DFT results

Task: estimate the Boltzmann equation in r2SCAN result for CdHfN2 (space group P3m1).
Answer: share of the lattice thermal conductivity that is tunnelling between modes at 300 K by the Boltzmann equation in r2SCAN 2.46 %, ratio of the best direction's lattice thermal conductivity to the worst's at 300 K by the Boltzmann equation in r2SCAN 1.47, lattice thermal conductivity in its worst direction at 300 K by the Boltzmann equation in r2SCAN 5.70 W/(m K), mean width of the phonons, as a share of their frequency, at 300 K by the Boltzmann equation in r2SCAN 3.04 % and mean lattice thermal conductivity in r2SCAN at 300 K 7.49 W/(m K)

Task: estimate the an independent-particle absorption spectrum (r2SCAN, shifted to HSE06's gap) result for cheremnykhite (Pb3Zn3V2TeO14) (gap: HSE06, wavelength: 589, thickness: 500).
Answer: computed height of the onset of absorption above the band gap 0.45 eV, refractive index at 589 nm 2.08 and birefringence at 589 nm 0.008
As measured, Pb3Zn3V2TeO14 (cheremnykhite) has a refractive index of 1.986 (at 589 nm, least principal value).

Q: What does r2SCAN give for the (110) surface of ScHfRh2 (space group Fm-3m)?
A: The surface energy is 1.5 J/m2.

Q: What does r2SCAN give for ZnTi4N3 (space group P63/mmc)?
A: The bulk modulus is 200 GPa.

Task: estimate the DD-RSH-CAM with spin-orbit coupling result for La2OS2 (space group P21/c).
Answer: computed excess of the least direct gap over the band gap by DD-RSH-CAM 0.10 eV

Task: estimate the r2SCAN result for SrO (space group Pm-3m).
Answer: volume 15 Å³/atom
Measurements on SrO (Fm-3m) find a volume of 14.99 Å³/atom (diffraction).

Q: What does r2SCAN+DMFT at 600 K with a fixed double counting give for Mn3Au5 (space group C2/m) (double counting: fixed, bands: r2scan, kelvin: 600, wavelength: 5000)?
A: The paramagnet's gap in DMFT's optics is 0.0 eV, the reflectance at 5000 nm by DMFT is 85 %, the absorption coefficient at 5000 nm by DMFT is 31.0 per μm, the weight of the conductivity under 0.5 eV by DMFT, as a share of the bands' is 83 %, the solar absorptance of a flat surface by DMFT is 33.7 % and the daylight transmittance of a metal's 10 nm film by DMFT is 24 %.

Task: estimate the r2SCAN's bands fitted to HSE06's (without spin-orbit coupling) result for LaAgOTe (space group P4/nmm) (temperature: 900, bands: hse06, carriers: holes, doping: 19).
Answer: band gap of the bands used, in HSE06 2.40 eV

Q: What does r2SCAN+rVV10 give for MgZnSnO4 (space group Imma)?
A: The volume is 11 Å³/atom.

Task: estimate the r2SCAN result for Tm4BS3 (space group R-3m).
Answer: volume 20 Å³/atom

Task: estimate the r2SCAN+DMFT at 600 K with a fixed double counting, paramagnetic, with an assumed rate for phonons result for CaMn2Ge2 (space group I4/mmm).
Answer: resistivity at 600 K by DMFT 334 μΩ cm

Task: estimate the ensemble Monte Carlo (on r2SCAN's valleys corrected by HSE06) result for CsKSe3 (space group Cmc21).
Answer: drift velocity of electrons at 100 kV/cm 0.53 10⁷ cm/s

Task: estimate the Meep, on r2SCAN result for Pm6ZnSe4 (space group Cmcm).
Answer: wire-grid extinction ratio at 365 nm 11.0 dB and wire-grid transmittance at 365 nm 62 %

Q: What does r2SCAN give for VMn2Ge3 (space group Cmmm)?
A: The shear modulus is 71 GPa and the Young's modulus is 168 GPa.

Task: estimate the r2SCAN result for Fe8In2Si (space group C2/m).
Answer: largest atomic moment 2.78 μB, magnetisation 1.63 T, size of the spin polarisation at Fermi level 13 % and lead of parallel spins over the best other order 45 meV per magnetic atom

Task: estimate the B3LYP result for ordered Mg0.25Zn0.75O (space group Cm).
Answer: net magnetic moment 0.0 μB/atom

Q: What does r2SCAN give for Ba2NiRuO6 (space group Fm-3m)?
A: The net magnetic moment is 0.4 μB/atom.

Q: What does r2SCAN give for the (111) surface of Cu2CdGeTeS3 (space group Cm)?
A: The surface energy is 0.4 J/m2.

Q: What does r2SCAN give for Hf3CAs (space group Cmcm)?
A: The formation energy is -1.0 eV/atom.

Q: What does TASK give for PHS2 (space group Pna21)?
A: The computed band gap is 3.2 eV.

Q: What does r2SCAN give for Ca3Ga3Al (space group Imm2)?
A: The net magnetic moment is 0.0 μB/atom.

Task: estimate the Boltzmann equation in r2SCAN result for ilmenite sodium antimonate.
Answer: share of the lattice thermal conductivity that is tunnelling between modes at 300 K by the Boltzmann equation in r2SCAN 2.27 %, ratio of the lattice thermal conductivity in r2SCAN at 300 K in the best direction to that in the worst 3.84, lattice thermal conductivity in r2SCAN at 300 K in the worst direction 3.12 W/(m K), mean width of the phonons, as a share of their frequency, in r2SCAN at 300 K 1.3 % and mean lattice thermal conductivity at 300 K by the Boltzmann equation in r2SCAN 9.05 W/(m K)

Q: What does the Bethe-Salpeter equation for an X-ray absorption spectrum (on r2SCAN's bands) give for Cs2NaTbCl6 (space group Fm-3m)?
A: The cross-section at the first peak of the Cl K edge by the Bethe-Salpeter equation is 0.09 Mb.

Task: estimate the r2SCAN+rVV10 result for the (1-10) surface of Si4SeS3 (space group P-1) (remark: perhaps lowered by a distortion).
Answer: surface energy 0.3 J/m2

Task: estimate the r2SCAN result for Sc12MgNi6 (space group Im-3).
Answer: shear modulus 24 GPa and Young's modulus 65 GPa

Q: What does PBEsol give for MgNi3B (space group Pm-3m)?
A: The net magnetic moment is 0.0 μB/atom.

Q: What does an optimally tuned hybrid with spin-orbit coupling give for Ba4Ge2Te5Se3 (space group P1)?
A: The computed band gap is 1.7 eV.

Q: What does r2SCAN+rVV10 give for LaCuIn (space group P-62m)?
A: The bulk modulus is 69 GPa.

Q: What does linear response in r2SCAN give for Ti4CO (space group I41md)?
A: The electron-phonon coupling λ in r2SCAN is 0.26.

Q: What does HSE06 give for silver metasilicate (space group P212121)?
A: The computed least direct gap is 2.15 eV, the density is 5.90 g/cm³ and the energy above competing phases is 21 meV/atom.
As measured, Ag2SiO3 (P212121) has a density of 6070 kg/m³, or 6.07 g/cm³ (orthorhombic).

Task: estimate the r2SCAN+rVV10 result for ordered Hf0.2Ti0.8Te2 (space group P-3m1).
Answer: formation energy -0.9 eV/atom

Task: estimate the PBEsol result for the (010) CdBeS2 surface (space group Pna21).
Answer: surface energy 0.5 J/m2